| Formula | Symmetry | System | Functional | Remark | Result | experiment |
|---|---|---|---|---|---|---|
| TiSi3C4 | Amm2, no. 38 | ε_biax = -2% in the (001) plane | DFT-r2SCAN | - | average volume per atom 10.8 Å^3/atom | - |
| LaAuGaAl2 | Imm2, no. 44 | - | DFT-r2SCAN | - | density 7.370 g/cm³; avg. NN distance r_NN 2.679 angstrom; lattice constant a 4.354 angstrom; unit-cell edge length b 4.406 angstrom; c 10.80 angstrom; mean distance between the gold site and the 5 closest atoms 2.559 angstrom | - |
| LaIrGe2Si | I4mm, no. 107 | - | DFT-PBEsol | - | intrinsic resistivity at 300 K 22.6 μΩ·cm | - |
| Ag4SnBi | P4/mmm, no. 123 | - | DFT-HSE06 | - | theoretical bandgap energy 0.00 eV | - |
| Ba4Pt2ZnCuSb4 | Imm2, no. 44 | under uniaxial strain of -1% in the [001] direction | DFT-r2SCAN | - | average DOS within approximately ±0.4 eV of the Fermi level 0.215 states/eV per atom; strain energy per atom 0.815 meV atom⁻¹; uniaxial stress (+ tensile, − compressive) -0.931 GPa | - |
| LiCdSb | P6_3mc, no. 186 | - | PET-OMat-S+D3(BJ) (machine-learned potential) | - | modulus of rigidity (Hill average) 11.13 GPa; Young's modulus (Voigt–Reuss–Hill average) 30.69 GPa; second-order elastic constant C11 64.44 GPa; second-order elastic constant C12 53.54 GPa; second-order elastic constant C13 22.04 GPa; second-order elastic constant C33 62.90 GPa | - |
| Ta4V2C3 | P3m1, no. 156 | - | DFT (LDA) | - | average DOS within approximately ±0.2 eV of the Fermi level 0.354 states/eV per atom | - |
| Hf2VC | P63/mmc | - | PBEsol+DMFT | - | maximum long-time d-shell magnetic moment in the paramagnetic phase 1.736 Bohr magnetons; maximum equal-time d-shell moment 2.559 Bohr magnetons; m*/m_band 2.413 | - |
| Na2TlPSe4 | I-42m | at 4 GPa | DFT-HSE06 | - | theoretical bandgap energy 2.67 eV | - |
| MgZn2WO6 | R3 | - | DFT-PBEsol | - | Debye temperature (elastic) 494.9 K | - |
| MgPb4S5 | R3m, no. 160 | - | B1WC | - | theoretical bandgap energy 1.55 eV | - |
| MgNbVO2F8 | Cm, no. 8 | - | GW (G₀W₀@r²SCAN) | - | theoretical smallest direct gap 6.811 eV | - |
| K2PbHfTe4 | P2/m, no. 10 | - | PET-OMAD-S (machine-learned potential) | - | frequency of the lowest Γ-point optical mode (negative values denote imaginary frequencies) 32.66 cm^-1 | - |
| BN (boron nitride) | P-6m2, no. 187 | under uniaxial strain of -4.5% in the [1-100] direction | GFN1-xTB (tight binding) | - | strain energy per atom 47.52 meV atom⁻¹; uniaxial stress (+ tensile, − compressive) -36.83 GPa | - |
| Co3NiMn4 | Im-3m, no. 229 | - | DFT-HSE06 | - | enthalpy of formation -0.12 eV atom⁻¹ | - |
| Y2Sc2Si2N | I4/mmm, no. 139 | - | DFT-PBEsol | - | average volume per atom 19.2 Å^3/atom | - |
| Li3WO3F3 | R3, no. 146 | - | DFT-HSE06 | - | theoretical bandgap energy 6.31 eV | - |
| Pt6ZnGa | Cmmm, no. 65 | - | PET-OMat-S (machine-learned potential) | doubtful: the cell and its end members may not have kept one structure | formation energy referenced to the I4/mmm phases of Pt3Zn and Pt3Ga -3.010 meV atom⁻¹ | - |
| CO2 (carbon dioxide) | Cc, no. 9 | - | MACE-MPA-0+D3(BJ) (machine-learned potential) | - | average volume per atom 8.2 Å^3/atom | CO2 (Pa-3): volume = 14.82 Å³/atom (150 K, diffraction) |
| 1T-hafnium diselenide | P-3m1, no. 164 | - | HSE06+D3(BJ) | - | theoretical bandgap energy 0.77 eV | band gap = 1.1 eV |
| In3SbTe2 (IST) | Immm, no. 71 | 1 GPa | DFT-r2SCAN | without LO-TO splitting | highest Γ-point phonon frequency 131 cm^-1 | - |
| SrInAlGe2 | P3m1, no. 156 | - | HISS | - | frequency of the lowest Γ-point optical mode (negative values denote imaginary frequencies) 60.00 cm^-1 | - |
| Hg2Al3GaSe4 | Cm, no. 8 | - | DFT-r2SCAN | - | ⟨ε_∞⟩ 6.219; zero-frequency electronic refractive index (directional average) 2.494 | - |
| LaTi2Ir2 | I4/mmm, no. 139 | - | PET-MAD-S 1.6 (machine-learned potential) | - | enthalpy of formation -0.86 eV atom⁻¹ | - |
| PbCd2ZnSe4 | Pm | +2.4% biaxial strain in the (001) plane | BEEF-vdW | - | average volume per atom 31.6 Å^3/atom | - |
| HgBe4S5 | I-4m2, no. 119 | - | PET-MAD-S 1.6+D3(BJ) (machine-learned potential) | - | modulus of rigidity (Hill average) 42.22 GPa; Young's modulus (Voigt–Reuss–Hill average) 109.5 GPa; second-order elastic constant C11 165.3 GPa; second-order elastic constant C12 30.51 GPa; second-order elastic constant C13 66.92 GPa; second-order elastic constant C33 147.8 GPa | - |
| Ga3AlPBi3 | Amm2, no. 38 | - | DFT-r2SCAN | - | density 6.413 g/cm³; avg. NN distance r_NN 2.571 angstrom; lattice constant a 4.334 angstrom; unit-cell edge length b 8.678 angstrom; c 12.31 angstrom; mean distance between the bismuth site and the 4 closest atoms 2.720 angstrom | - |
| Ta3Cr5 | P4/mmm, no. 123 | - | PET-OMat-S (machine-learned potential) | - | enthalpy of formation 0.01 eV atom⁻¹ | - |
| CaTe | Pm-3m | - | rVV10 | - | theoretical bandgap energy 0.00 eV | CaTe (Fm-3m): optical gap = 4.1 eV |
| Cu2Ga3 | P-3m1, no. 164 | under uniaxial strain of +0.75% in the [0001] direction | MGGAC | - | average DOS within approximately ±0.2 eV of the Fermi level 0.347 states/eV per atom | - |
| CoNi3 | R-3m, no. 166 | - | EAM (force field) | without LO-TO splitting | highest Γ-point phonon frequency 320 cm^-1 | - |
| β-tin | - | ε_biax = +1.6% in the (100) plane | MACE-MPA-0 (machine-learned potential) | without LO-TO splitting | highest Γ-point phonon frequency 110 cm^-1 | Sn (β-Sn, I41/amd): highest zone-centre phonon = 126.6 cm⁻¹ (Γ5 mode, zero-pressure value of fit to pressure data, Raman spectroscopy) |